Calculations on Mo3ReS8 [Pmm2] (+0.5% uniaxial strain along [001]) with PBE+D3(BJ) yield an a-axis lattice constant of 3.131 Å, a b lattice parameter of 12.04 Å, a length of lattice vector c of 5.480 Å, a mass density of 5.873 g/cm³, a ⟨dNN⟩ of 2.392 Å and a shortest Mo–neighbor distance in the first coordination shell of 2.397 Å.

With PBEsol, we obtain for a two-dimensional (2D) nanosheet of Bi₂Sb₂SeTe₅ (+0.75% uniaxial strain along the shortest lattice vector) an a-axis lattice constant of 4.273 Å, a b lattice parameter of 7.341 Å, a ⟨dNN⟩ of 3.002 Å, a vertical height h between the lowest and highest atoms of 7.439 Å, a shortest Se–neighbor distance in the first coordination shell of 3.036 Å and a distance from Se to its farthest first-shell neighbor of 3.096 Å.

Calculations on enargite-type copper selenophosphate with r2SCAN yield an a-axis lattice constant of 7.676 Å, a b lattice parameter of 6.669 Å, a length of lattice vector c of 6.375 Å, a mass density of 5.470 g/cm³, a ⟨dNN⟩ of 2.315 Å and a shortest Se–neighbor distance in the first coordination shell of 2.259 Å. When it is measured, a = 7.697, b = 6.661, c = 6.381 Å (diffraction, on the paper's own axes).

Calculations on Al₃Cu₄Ag₃ [P3m1] (under biaxial strain of +3% in the (0001) plane) with r2SCAN yield an a-axis lattice constant of 2.885 Å, a length of lattice vector c of 20.67 Å, a mass density of 7.341 g/cm³, a ⟨dNN⟩ of 2.606 Å, a shortest Ag–neighbor distance in the first coordination shell of 2.720 Å and a distance from Ag to its farthest first-shell neighbor of 2.885 Å.